Calculated properties

HfPtSe$_{4}$ (space group P-3m1) by PBE (remark: doubtful: the average over energy may be far from the value at the Fermi level itself, and can even change the other way) → density of states within about 0.4 eV of the Fermi level 0.129 states/eV per atom
SnSi3 (space group R3m) by HSE06@PBE → calculated smallest direct gap 0.930 eV
HfO2 (space group P42/nmc), (100) surface, 12.4 Å film by SevenNet-l3i5+D3(BJ) (machine-learned potential) → surface energy 1.7 J/m²
1H-CaAlSi (space group P-6m2), (11-20) surface, 16.8 Å film by PBE → work function 4.1 eV
TaS$_{2}$ (space group R-3m), free-standing 2D crystal, 2 layers by vdW-DF2 → calculated band gap 0.0 eV
ordered PdSe$_{1.75}$S$_{0.25}$ (space group R3) by PET-OMat-S (machine-learned potential) → volume 20 Å³ per atom
MgCdZn$_{2}$O$_{4}$(010) surface (space group Amm2), 8.0 Å film by HSE06 → calculated band gap 0.6 eV
LaLuO$_{2}$S (space group P3m1), under +1.5% of biaxial strain in the (0001) plane (on the ordered crystal's own axes) by PBE → lattice constant a 4.024 Å, lattice constant c 7.902 Å
CaSeO$_{4}$ (space group I4$_{1}$/a) by PBEsol → calculated band gap 3.5 eV
Ga2CS (space group R3m), (11-20) surface, 7.0 Å film by PBE → electron affinity 4.2 eV
ordered Bi$_{2}$Se$_{2.5}$S$_{0.5}$ (space group Pm) by r2SCAN+D4 → volume 29 Å³ per atom
Au(111) surface (space group Fm-3m), 16.5 Å film by WC → density of states within about 0.2 eV of the Fermi level 0.305 states/eV per atom
C11b NbSi2 (space group I4/mmm), (001) surface, 4.1 Å film by LDA → work function 4.5 eV [experiment: NbSi2 (P6222): work function = 4.2 eV]
layered lithium cobaltate (space group R-3m, no. 166) by PBEsol (remark: doubtful) → mean electronic relative permittivity 8.863, long-wavelength refractive index (mean over directions) 2.977
YScIn$_{2}$Al$_{2}$N$_{6}$ (space group P3m1), neutral Vac$_\text{Al}$ (site 2 of 2), 36-atom cell, from the pure elements by SevenNet-0+D3(BJ) (machine-learned potential) → formation energy 5.8 eV
MgCdCl2Br2 (space group Cm, #8), sheet, 3 layers by r2SCAN+rVV10 (remark: doubtful) → ionization potential 7.6 eV
C (space group R-3m), free-standing 2D crystal, 2 layers by r2SCAN (remark: doubtful: the k-points may have missed a band edge, or a crossing of bands) → ionization potential 4.3 eV [experiment: C (graphene, P6/mmm): ionisation energy = 4.6 eV (monolayer)]
ordered SnSe$_{0.375}$S$_{0.625}$ (space group Cm) by r2SCAN → mean electron effective mass 0.22 electron masses
Ga$_{2}$Al$_{3}$P$_{2}$As$_{3}$ (space group Cm), neutral Vac$_\text{As}$ (site 2 of 3), 30-atom cell by PBE → net spin moment of the cell 0.998 μB, largest spin moment on one atom 0.196 μB
Co(111) surface (space group Fd-3m), 9.4 Å film by MACE-MPA-0 (machine-learned potential) → surface energy 2.4 J/m² [experiment: Co (Fm-3m): mean surface energy = 1.95 J/m² (solid at melting point)]
ε-Cu$_{3}$Sn(100) surface (space group Pmmn), 6.4 Å film by PBE+D3(BJ) (remark: doubtful: it includes the strain energy of another functional's geometry) → surface energy 1.5 J/m²
Ta$_{2}$O$_{5}$(010) surface (space group Pmmn), 6.5 Å film by PBE → electron affinity 3.5 eV [experiment: Ta2O5 (phase not stated): electron affinity = 3.3 eV]
FeB-type YPt (space group Pnma) by PW91 → density of states within about 0.2 eV of the Fermi level 0.595 states/eV per atom
CuInSe$_{2}$(100) surface (space group Pmn2$_{1}$), 8.3 Å film by PBE+D3(BJ) → ionization potential 4.9 eV [experiment: CuInSe2 (I-42d): ionisation energy = 5.65 eV (single crystal, (011) face, photoelectron spectroscopy)]
ordered SiSe$_{1.5}$S$_{0.5}$ (space group P1) by PBE+D3(BJ) → volume 26 Å³ per atom
HfTiC2 (space group P4/mmm) by PBEsol → bulk modulus 249 GPa
ScBiAl$_{2}$O$_{6}$ (space group R3), neutral Vac$_\text{Bi}$, 40-atom cell, from the pure elements by LAK (remark: doubtful: it includes the strain energy of another functional's geometry) → formation energy 5.3 eV
chalcopyrite MgGeAs$_{2}$(110) surface, 8.4 Å film by HSE06 → electron affinity 4.1 eV
Sc2InN3 (space group Immm), Pb substituting for Sc, 1 in 10 by r2SCAN (remark: doubtful: it includes the strain energy of another functional's geometry) → substitution energy 7.5 eV
CaGe (space group Cmcm), (001) surface, 7.9 Å film by PBE → calculated band gap 0.0 eV
MgSnAs$_{2}$(11-20) surface (space group R3m), 6.5 Å film by RPBE (remark: doubtful: the gap is so narrow that the bands may be crossed or inverted) → calculated smallest direct gap 0.156 eV
Ti$_{3}$Co$_{2}$NiGeSi$_{2}$ (space group Pm) by r2SCAN (remark: doubtful: it includes the strain energy of another functional's geometry) → energy of mixing from Ti3Co3GeSi2 and Ti3Ni3GeSi2 in the P-6 structure 4.226 meV/atom